Computed values

Calculations on the (100) surface of alpha-KHF2 [I4/mcm] (5.6 Å film) with PBE0@PBE yield a calculated lowest direct bandgap of 9.815 eV.
With r2SCAN+rVV10, we obtain for monoclinic NiPt3Si4 [P2_1/m, #11] (remark: doubtful: it includes the strain energy of another functional's geometry) an enthalpy of formation of -0.63 eV/atom.
With GGA-PBEsol, we obtain for a sheet of InTe an electron affinity of 3.85 eV.
With GGA-PBE, we obtain for a (001)-oriented surface of rocksalt lanthanum monosulfide (17.4 Å thick) an average DOS within approximately ±0.2 eV of the Fermi level of 0.508 states/eV per atom.
With GGA-PBE, we obtain for a slab cut parallel to the (0001) plane of lanthanum (La) (~9 Å thick, outermost La replaced by Sm) a workfunction of 2.86 eV.
Calculations on neutral Cu(i) in orthorhombic CuAuO [Cmme, #67] (24-atom supercell, referenced to the pure elements) with GGA-PBE yield a formation energy of 1.47 eV.
Calculations on D023 zirconium trialuminide [I4/mmm, #139] with EAM (force field) yield an atomic volume of 18.5 Å^3/atom. Measurements on it find a volume of 17.34 Å³/atom (diffraction).
Calculations on a (100)-oriented surface of tetragonal GaZr2 [I4/mcm, #140] (6.6 Å thick) with optB88-vdW (remark: doubtful: it includes the strain energy of another functional's geometry) yield a surface formation energy of 2.21 J m⁻².
Calculations on a free-standing 2D crystal of orthorhombic chromium(III) oxychloride (CrOCl) [Pmmn, #59] (thickness of 2 layers) with HSE yield an electron affinity of 4.23 eV.
Calculations on the (111) surface of LuGa3 [Pm-3m] (12.2 Å film) with GGA-PBE yield an average DOS within approximately ±0.2 eV of the Fermi level of 0.400 states/eV per atom.
With GGA-PBEsol, we obtain for a (110)-oriented surface of tetragonal CdHf [P4/nmm, #129] (6.4 Å thick) a surface formation energy of 1.64 J m⁻².
Calculations on orthorhombic Zr2MgO5 [Cmcm, #63] with GGA-PBEsol yield an enthalpy of formation of -3.31 eV/atom.